| Crystal | Symmetry | System | Method | Result | observed |
|---|---|---|---|---|---|
| NbSc2SrO6 | Pmc21, no. 26 | - | r2SCAN meta-GGA | density of states within about 0.4 eV of the Fermi level 0.165 states/eV per atom | - |
| AlCuTa | Amm2, no. 38 | - | EAM (force field) | volume 15.2 Å³/atom | - |
| In6GaSb7 | R3m | -1.6% biaxial strain in the (0001) plane | GGA-PBE | calculated band gap 0.00 eV | - |
| Re2MoO9 | P4/mmm | +1.2% biaxial strain in the (001) plane | PET-MAD-S 1.6 (machine-learned potential) | energy relative to the unstrained cell 7.382 meV/atom; mean in-plane stress, positive in tension 7.191 GPa | - |
| Ni2LaB2C | I4/mmm, no. 139 | - | SevenNet-l3i5 (machine-learned potential) | volume 11.7 Å³/atom | - |
| Sc2YLaO6 | P4/mmm, no. 123 | - | GGA-PBE | volume 13.2 Å³/atom | - |
| AlPdLi2 | F-43m, no. 216 | - | GGA-PBEsol | density 4.450 g/cm³; mean distance to the nearest neighbour 2.613 Å; lattice constant a 6.035 Å; mean distance from the Pd site to its 8 nearest neighbours 2.613 Å | a = 6.033 Å (diffraction) |
| rutile VO2 | P42/mnm, no. 136 | - | r2SCAN meta-GGA | density of states within about 0.2 eV of the Fermi level 0.457 states/eV per atom; spin polarisation near the Fermi level 100 %; largest spin moment on one atom 1.118 μB | - |